Task: estimate the GAM result for MgHfAu4Zn2 [P4/mmm].
Answer: volume per atom 18.1 Å3/atom

Q: What does HISS give for tetragonal NiGe (nickel germanide) [P4/nmm] ((110) plane strained biaxially by -1.5%)?
A: The lowest zone-center optical phonon frequency (negative if imaginary) is 124.5 cm^-1.

In the lab, unstrained ZnS (8H, P63mc) shows a band gap of 3.83 eV.
Task: estimate the GW (G0W0@r2SCAN) result for 8H-zinc sulfide [P6_3mc] ((11-20) plane strained biaxially by +1.6%).
Answer: calculated electronic band gap 3.44 eV

Q: What does SOGGA give for rhombohedral As4B2Ga3N [R3m]?
A: The calculated electronic band gap is 0.00 eV.

Task: estimate the r2SCAN result for tetragonal ordered Sn0.5Ge0.5S2 [I-4] ((100) plane strained biaxially by +4.5%).
Answer: lowest zone-center optical phonon frequency (negative if imaginary) 74.65 cm^-1

In the lab, SrNb2O6 (P21/c) shows a band gap of 4.18 eV (powder, UV-vis diffuse reflectance absorption edge).
Q: What does DD-PBE0+SOC give for monoclinic SrNb2O6 (strontium metaniobate) [C2/m]?
A: The calculated electronic band gap is 6.07 eV.

Task: estimate the MACE-MPA-0 (machine-learned potential) result for RhIn2 [I4/mcm].
Answer: elastic constant C44 39.07 GPa, ν_H 0.264, longitudinal wave velocity of the polycrystalline aggregate 3.760 km s⁻¹, v_t (polycrystal) 2.128 km s⁻¹ and Θ_D (elastic) 256.6 K

Task: estimate the r2SCAN+SOC result for tetragonal HgLi2Se4Si [I-42m].
Answer: electron band mass 0.19 mₑ

Q: What does WC give for monoclinic H2La2SSeTe2 [Pm] (remark: doubtful)?
A: The orientationally averaged effective hole mass (harmonic average) is 0.888 mₑ.

Task: estimate the PBEsol result for monoclinic BrCl2CsHg [P2_1/m].
Answer: volume per atom 40.3 Å3/atom

Q: What does v2-sregTM give for cubic NiPd2Sn [Fm-3m]?
A: The electronic DOS in a window of about ±0.2 eV centered on the Fermi energy is 0.588 states/eV per atom and the Fermi velocity averaged over the Fermi surface is 5.904 10⁵ m/s.

Q: What does MVS give for monoclinic ordered Zr0.5Ti0.5SnSSe3 [Cm] (remark: doubtful)?
A: The electron band mass is 0.92 mₑ.